Calculated properties

Task: estimate the r2SCAN meta-GGA result for ordered Zr2Ge0.5Si0.5 [I422] (-4.5% biaxial strain in the (100) plane) (remark: without LO-TO splitting).
Answer: highest zone-center phonon 352 cm-1

Task: estimate the DFT (PBEsol) result for Hf2O9Pb3Ti [P3m1] (remark: without LO-TO splitting).
Answer: highest zone-center phonon 799 cm-1

Task: estimate the DFT (PBEsol) result for LiZnBiF6 [P3] (remark: without LO-TO splitting).
Answer: highest zone-center phonon 432 cm-1

Task: estimate the MACE-MPA-0 (machine-learned potential) result for ordered ZrPdAgIn0.5Al0.5 [P-4m2] (remark: without LO-TO splitting).
Answer: highest zone-center phonon 229 cm-1

Q: What does DFT (PBEsol) give for PdSrZn [P-6m2] (remark: without LO-TO splitting)?
A: The highest zone-center phonon is 193 cm-1.

Task: estimate the HSE06 hybrid DFT result for MoP [P-6m2] (+1.5% shear strain between [0001] and [11-20]) (remark: without LO-TO splitting).
Answer: highest zone-center phonon 435 cm-1
Experiment gives unstrained MoP (P-6m2) a highest zone-centre phonon of 409 cm⁻¹ (single crystal, Raman at room temperature).

Task: estimate the DFT (PBEsol) result for A15 PtV3 [Pm-3n] (+1.6% biaxial strain in the (001) plane) (remark: without LO-TO splitting).
Answer: highest zone-center phonon 285 cm-1

Task: estimate the GFN1-xTB (tight binding) result for BeCu2I4 [I-42m] (remark: without LO-TO splitting).
Answer: highest zone-center phonon 528 cm-1

Task: estimate the r²SCAN+D3(BJ) result for ordered PtS0.75Se1.25 [P3m1] (remark: without LO-TO splitting).
Answer: highest zone-center phonon 321 cm-1

Task: estimate the PET-OMat-S (machine-learned potential) result for CsKGeCl6 [F-43m] (remark: without LO-TO splitting).
Answer: highest zone-center phonon 285 cm-1

Q: What does MEAM (force field) give for CoCu5 [P4/mmm] (+2.25% uniaxial strain along [001], other dimensions held) (remark: without LO-TO splitting)?
A: The highest zone-center phonon is 206 cm-1.

Task: estimate the HSE06 hybrid DFT result for ordered NaInS1.5Se0.5 [C2] (remark: without LO-TO splitting).
Answer: highest zone-center phonon 333 cm-1